Computed values

Calculations on the (103) tetragonal Y2BiO2 surface (No. 139) with r2SCAN+rVV10 yield a γ_surf of 1.00 J/m².
With RPBE against the same mixture, we obtain for cubic Y8N7 (No. 225) (compare: mixture) a RPBE energy relative to the mixture of competing phases of 10 meV per atom.
Calculations on cubic NbRuBi (No. 216) with DFT-HSE06 yield a computed minimum direct band gap of 2.19 eV.
With DFT-HSE06, we obtain for ilmenite-type lithium tantalate (No. 148) a computed electronic band gap of 6.08 eV. In the lab, LiTaO3 (R3c) shows a band gap of 4.7 eV.
Calculations on the (11-20) trigonal BeZnAl6As8 surface (No. 156) with DFT-r2SCAN yield a γ_surf of 0.71 J/m².
Calculations on Y2ScPd (Pnma) with DFT-r2SCAN yield a mass per unit volume of 5.24 g/cc, an energy above the convex hull of competing phases of 44 meV per atom, a cohesive energy per atom of 4.54 eV atom⁻¹ and a Fermi-level density of states of 0.96 per eV per atom.
Calculations on the (010) surface of Y2Ni2Pb (Cmmm) (no spin) with r2SCAN+rVV10 yield a γ_surf of 1.31 J/m².
Calculations on tetragonal LaRhSi (No. 129) with DFT-PBE yield an atomic volume of 21.4 Å^3/atom.
Calculations on rhombohedral LaThN2 (No. 166) with DFT-PBE yield a magnetic moment per atom of 0.00 μB/atom.
Calculations on perovskite sodium antimonate (No. 62) with DFT-r2SCAN yield an atomic volume of 11.3 Å^3/atom. When NaSbO3 (Pnma) is measured, the volume is 11.21 Å³/atom (diffraction).
With r2SCAN+rVV10, we obtain for rhombohedral Pb2CdTeO6 (No. 148) an electron effective mass for density of states calculations of 1.27 m0, a minimum directional electron effective mass of 0.69 m0, an electron effective mass in the heaviest direction of 1.57 m0, a splitting between the lowest and next conduction bands at the conduction band minimum of 3.68 eV, a hole DOS mass of 5.03 m0 and a smallest principal effective mass of holes of 1.60 m0.
Calculations on trigonal Co2Ni3Ga4 (No. 162) with DFT-r2SCAN yield a mass per unit volume of 8.92 g/cc, an energy above the convex hull of competing phases of 60 meV per atom, a cohesive energy per atom of 4.13 eV atom⁻¹ and a Fermi-level density of states of 0.40 per eV per atom.